First-principles data

B₂AsSb (P-4m2, #115), +1.5% shear strain between [100] and [001] / PBEsol / lowest ω_opt(Γ) (< 0 if imaginary) 152.2 cm^-1 / directionally averaged lattice thermal conductivity κL at room temperature 277.4 W/mK / phonon thermal conductivity perpendicular to the c-axis at room temperature 315.8 W/mK / lattice thermal conductivity κL along c at room temperature 200.6 W/mK / mean κ_lat of the monoisotopic crystal at room temperature 357.5 W/mK
Lu₃H₃I₂ClBr₃ (Cm, #8) / rVV10 (remark: doubtful) / electron band mass 0.74 m₀
ScRhNiGa (F-43m, #216) / PET-OMat-S (machine-learned potential) / C11 137.2 GPa / C12 146.8 GPa / C44 62.82 GPa
PdSnS₄ (C2/m, #12) / PBEsol+DMFT / largest persistent d-electron local moment in the paramagnet 0.023 μ_B / maximum instantaneous local moment of a d shell 0.993 μ_B
CsTaN₂ (I-42d, #122) / MS-B86bl / ΔHf -0.79 eV/atom
Sn3GeO8 (P-4m2), at 2.5 GPa / PBEsol (remark: without LO-TO splitting) / highest optical phonon frequency at Γ 780 cm^-1
LaNiO2 (P4/mmm), -2.4% biaxial strain in the (001) plane / r2SCAN (remark: doubtful) / strain-induced change in total energy 18.53 meV/atom / mean biaxial stress (tension positive) -9.703 GPa
Li₂Ga₂SeS₃ (C2, #5) / WC / ΔHf -0.99 eV/atom
BaRuRhP2 (I-4m2) / SevenNet-l3i5 (machine-learned potential) / volume per atom 20.4 A^3/atom
La2AuAg3 (Pmm2) / HSE06 / density of states within about 0.2 eV of the Fermi energy 0.630 states/eV per atom
MnGe₄ (Im-3m, #229) / r2SCAN / density of states within about 0.4 eV of the Fermi energy 0.455 states/eV per atom / spin polarisation in the vicinity of the Fermi level 13.45 % / highest Γ-point phonon frequency of the simulation cell 303.7 cm^-1 / maximum spin magnetic moment on a single atom 3.225 μ_B
Sn₆SiC (P3m1, #156) / PBEsol / ΔHf 0.49 eV/atom
Cd5SSe3Te (R3m) / HSE06 / lowest ω_opt(Γ) (< 0 if imaginary) 23.75 cm^-1
chalcopyrite CdSiAs₂ / r2SCAN / crystal density 5.033 g/cc / average nearest-neighbor distance ⟨dNN⟩ 2.436 angstrom / cell length a 5.918 angstrom / unit-cell edge length c 10.94 angstrom / mean distance between the silicon site and the 4 closest atoms 2.366 angstrom [experiment: density 5.12 g/cm³ (chalcopyrite, from lattice constants), a = 5.885, c = 10.881 Å (experimental value quoted from earlier work)]
GeSSe (I2₁2₁2₁, #24) / PBEsol (remark: without LO-TO splitting) / highest optical phonon frequency at Γ 377 cm^-1
SrCa₃S₄ (P4/mmm, #123) / r2SCAN+D3(BJ) / volume per atom 23.9 A^3/atom
KBrCl₂ (R-3m, #166) / PBEsol / bulk modulus K 13 GPa
CaAu2P (Cm) / rev-vdW-DF2 / ΔHf -0.59 eV/atom
K2Rb2SeSO6 (P3m1) / PBEsol / C44 5.75 GPa / highest Γ-point phonon frequency of the simulation cell 937.0 cm^-1 / VRH Poisson's ratio 0.351 / longitudinal acoustic velocity (polycrystalline average) 3.432 km/s / vt (polycrystal) 1.643 km/s / ΘD (elastic) 203.8 K
LiAuTe (F-43m, #216) / PET-MAD-S 1.6 (machine-learned potential) / bulk modulus K 56 GPa
TaRu3Ge2 (P4/mmm) / PBEsol / density of states within about 0.2 eV of the Fermi energy 0.580 states/eV per atom
1T-PtTe₂, +1.5% shear strain between [1-100] and [11-20] / PBEsol / density of states within about 0.2 eV of the Fermi energy 0.418 states/eV per atom / mean magnitude of the group velocity on the Fermi surface 5.803 10⁵ m/s / strain-induced change in total energy 0.982 meV/atom / τ 0.839 GPa
InGaAlP₃ (Cc, #9) / LDA / ΔHf -0.42 eV/atom
K₂ZnCl₄ (I4/mmm, #139) / HSE06 / crystal density 2.479 g/cc / average nearest-neighbor distance ⟨dNN⟩ 2.644 angstrom / cell length a 4.985 angstrom / unit-cell edge length c 15.39 angstrom / mean distance between the potassium site and the 9 closest atoms 3.380 angstrom